Computed values

| Formula | Space group | System | Method | Result | measured |
|---|---|---|---|---|---|
| 2H-MoSe2 | - | - | vdW-DF2 | heat of formation -0.6 eV per atom | formation enthalpy = -234.4 kJ/mol (298 K, fluorine combustion calorimetry) |
| eta-Ni3Ti | P6_3/mmc, No. 194 | - | PET-OMATPES (a learned potential that was trained on r2SCAN), at its own relaxed structure and not DFT's | V/N 11 Å3/atom | volume = 11.67 Å³/atom (diffraction) |
| hexagonal Ce2O3 | - | - | optB88-vdW | local spin moment on Ce 0.83 Bohr magnetons | - |
| NaInO2 | R-3m | - | vdW-DF-cx | heat of formation -1.7 eV per atom | - |
| YBCO (Ba2YCu3O7) | - | - | vdW-DF-cx | V/N 13 Å3/atom | volume = 13.33 Å³/atom (diffraction) |
| zinc-blende GaP | - | - | SCAN | lattice parameter a 5.444 Å | a = 5.45 Å (300 K) |
| B2 CuZn | - | - | optB88-vdW | C33 121 GPa; C44 75.0 GPa; C66 75.0 GPa | C44 = 82.4 GPa (experiment) |
| L12 Pd3Sn | Pm-3m | - | AM05 | V/N 16 Å3/atom | volume = 15.71 Å³/atom (diffraction) |
| BiMg2VO6 | Pnma | - | revPBE | lattice parameter a 12.655 Å; b-axis lattice constant 5.550 Å; c 8.075 Å | - |
| Fe2O9Se3 | P6_3/m, No. 176 | - | vdW-DF2 | heat of formation -1.0 eV per atom | Fe2O9Se3 (phase not stated): formation enthalpy = -1706.2 kJ/mol, or -1.2631 eV/atom (298 K) |
| spinel Co2O4Zn | - | - | GGA-PBEsol | heat of formation -1.3 eV per atom | - |
| khatyrkite (Al2Cu) | - | - | optB86b-vdW | G_iso 39.8 GPa; isotropic modulus of elasticity E 106 GPa; ν (polycrystalline) 0.326; C11 179 GPa; C12 65.2 GPa; C13 57.6 GPa | shear modulus = 41.4 GPa (4.2 K, ultrasonic pulse-echo), Young's modulus = 109.9 GPa (theta phase, 4.2 K, pulse-echo-overlap ultrasound), Poisson's ratio = 0.34 |
| Ni | Fm-3m, No. 225 | - | AM05 | G_iso 111 GPa; isotropic modulus of elasticity E 287 GPa; ν (polycrystalline) 0.292; C11 320 GPa; C12 184 GPa; C13 184 GPa | shear modulus = 80 GPa, Young's modulus = 210 GPa (298 K), Poisson's ratio = 0.32 (fcc, polycrystal, derived from measured elastic moduli), C11 = 261.4 GPa (single crystal, 4 K, 10 MHz pulse-echo), C12 = 147.3 GPa (cubic, single crystal, 298 K) |
| AsS4Tl3 | Pnma, No. 62 | - | HSEsol | heat of formation -0.3 eV per atom | - |
| CdSb | Pbca, No. 61 | geometry: r2SCAN-rVV10 | HSE06 with spin-orbit coupling | computed Eg (direct) 0.78 eV | - |
| Ga2Ru | Fddd, No. 70 | - | r2SCAN-L | computed Eg (direct) 0.88 eV | - |
| alpha-SrSiO3 | C2/c | - | revTPSS | V/N 15 Å3/atom | volume = 14.87 Å³/atom (293 K, diffraction) |
| Cs2AgBiCl6 double perovskite | Fm-3m | - | AM05 | computed Eg (direct) 2.71 eV | - |
| AuSe | C2/m, No. 12 | - | r²SCAN | V/N 25 Å3/atom | volume = 23.02 Å³/atom (diffraction) |
| La2S3 | Pnma, No. 62 | - | rev-vdW-DF2 | V/N 25 Å3/atom | volume = 25.78 Å³/atom (diffraction) |
| luberoite (Pt5Se4) | - | - | PBE0 | lattice parameter a 6.605 Å; b-axis lattice constant 4.618 Å; c 11.159 Å; β 101.84 ° | a = 6.577, b = 4.61, c = 11.122 Å (X-ray diffraction, on the paper's own axes) |
| Bi2CaMg2 | P-3m1, No. 164 | - | HSE06+D3 | lattice parameter a 4.654 Å; c 7.501 Å | a = 4.733, c = 7.678 Å (CaAl2Si2 type, trigonal, 300 K, neutron powder diffraction) |
| Ag2MoI4O14 | C2/c | - | BEEF-vdW | lattice parameter a 13.075 Å; b-axis lattice constant 6.000 Å; c 17.982 Å; β 98.20 ° | - |
| rock-salt RbI | Fm-3m | - | GGA-PBEsol | zone-centre transverse optical phonon frequency 73.5 1/cm | zone-centre TO phonon = 77.5 cm⁻¹ (NaCl type, infrared absorption) |